Simulation summary

Compound & Space group & Case & Theory & Remark & Result & experimental value \\
\hline
Zn6S5Te & R3 & - & r2SCAN & - & calculated bandgap 2.26 eV & - \\
Cl$_2$PbSSr & #10 & at the lattice parameters of SrCaSCl$_2$ & rVV10 & - & effective mass of electrons 0.51 m_0 & - \\
Fe$_7$Pt & #47 & - & PBEsol & - & density of electronic states g(E) within roughly 0.2 eV on either side of the Fermi level 0.838 states/eV per atom; electron spin polarization in an energy window around E$_F$ -6.05 %; maximum atom-resolved spin moment 2.708 Bohr magnetons; magnetocrystalline anisotropy energy (positive for an easy axis) 0.011 meV per atom; E$_{MCA}$/V (easy axis positive) 0.152 MJ/m³; orbital contribution to the magnetic moment of the most magnetic element 0.054 Bohr magnetons & - \\
Sc2Rh4GaAl & P4/mmm & - & PBEsol & without LO-TO splitting & highest Γ-point phonon frequency 365 1/cm & - \\
F$_2$OSn$_2$ & #137 & - & LDA & - & hole effective mass m$_h$* harmonically averaged over directions 1.324 m_0 & - \\
As$_2$NiSrV & #119 & - & PBEsol & - & net magnetic moment μ 0.20 μB per atom & - \\
Mo$_2$S$_2$Se$_4$Ti & #156 & under uniaxial strain of -3% in the [1$\bar{1}$00] direction, other dimensions fixed & MS-B86bl & - & density of electronic states g(E) within roughly 0.2 eV on either side of the Fermi level 0.210 states/eV per atom & - \\
GeIr$_4$La$_2$Si$_3$ & #115 & - & BLYP & doubtful & density of electronic states g(E) within roughly 0.2 eV on either side of the Fermi level 0.573 states/eV per atom & - \\
Al$_2$Fe$_7$ & #164 & - & MEAM (force field) & - & C44 69.01 GPa; ν$_{VRH}$ 0.277; polycrystalline longitudinal sound velocity 6.108 km/s; aggregate shear-wave velocity V$_S$ 3.395 km/s; elastic Debye temperature θ$_D$ 492.0 K & - \\
Pb$_7$S$_3$SeTe$_3$ & #160 & - & SevenNet-0 (machine-learned potential) & - & volume 30.9 Å³/atom & - \\
H$_{11}$Na$_2$O$_8$P & #31 & uniaxially strained by +1.5% along [100] & PET-OMat-S+D3(BJ) (machine-learned potential) & - & lowest zone-center optical phonon frequency (negative if imaginary) 69.74 1/cm & - \\
PdPb & Pnma & - & MN15-L & - & calculated bandgap 0.00 eV & - \\
In4SiS4 & Cc & - & PBEsol & - & volume 24.4 Å³/atom & - \\
AgB$_2$Ba$_2$Se$_6$ & #12 & - & r2SCAN & - & volume 26.7 Å³/atom & - \\
AlHg$_2$LiSe$_4$ & #82 & - & PBEsol & - & C13 36.93 GPa; C33 57.37 GPa; C44 20.06 GPa; ν$_{VRH}$ 0.341; polycrystalline longitudinal sound velocity 3.257 km/s; aggregate shear-wave velocity V$_S$ 1.600 km/s & - \\
Cr$_2$Ta$_3$ & #139 & - & SevenNet-l3i5 (machine-learned potential) & without LO-TO splitting & highest Γ-point phonon frequency 234 1/cm & - \\
Cd$_3$N$_2$ & #167 & - & LAK & doubtful: it includes the strain energy of another functional's geometry & formation energy per atom 0.41 eV per atom & Cd3N2 (Ia-3): formation enthalpy = 162 kJ/mol (298 K) \\
NbRh2Co & Ama2 & - & PBEsol & - & bulk modulus B$_0$ 274 GPa & - \\
Zn2MnWO6 & P21/c & - & PET-OMat-S (machine-learned potential) & - & bulk modulus B$_0$ 141 GPa & - \\
Cu2VGaO4 & P-6m2 & - & BEEF-vdW & - & volume 11.5 Å³/atom & - \\
Al$_3$CNP$_2$Si & #6 & - & MACE-MPA-0 (machine-learned potential) & - & lowest zone-center optical phonon frequency (negative if imaginary) 132.8 1/cm & - \\
Ag & Fm-3m & +1.5% biaxial strain in the (110) plane & PBEsol & - & volume 16.9 Å³/atom & unstrained Ag (Fm-3m): volume = 17.06 Å³/atom (diffraction) \\
Ac$_2$FeNaS$_6$ & #225 & - & PBEsol & - & volume 20.6 Å³/atom & - \\
TaCo2Pd & Pmmn & - & PET-OMat-S (machine-learned potential) & - & formation energy per atom -0.20 eV per atom & - \\